Computed values

- KBeAs (P-6m2): HSE06 average volume per atom 22.7 Å³/atom
- Pd4AuGaP (P4/mmm): PET-OMat-S (machine-learned potential) average volume per atom 15.6 Å³/atom
- SrAuO2 (C2/m): PET-OMAD-S (machine-learned potential) average volume per atom 15.4 Å³/atom
- B2AsN (P-4m2), +1.5% biaxial strain in the (001) plane: HSE06 average volume per atom 9.6 Å³/atom
- Zr3C (C2/m): HSE06 average volume per atom 19.2 Å³/atom
- double perovskite Ba2ScNbO6 (Fm-3m): BEEF-vdW average volume per atom 14.4 Å³/atom
- L12 VPt3: GAM average volume per atom 15.2 Å³/atom [lab value: volume 14.49 Å³/atom (diffraction)]
- ordered Mg0.2Hg0.2Zn0.6Te (R3m): r2SCAN average volume per atom 30.9 Å³/atom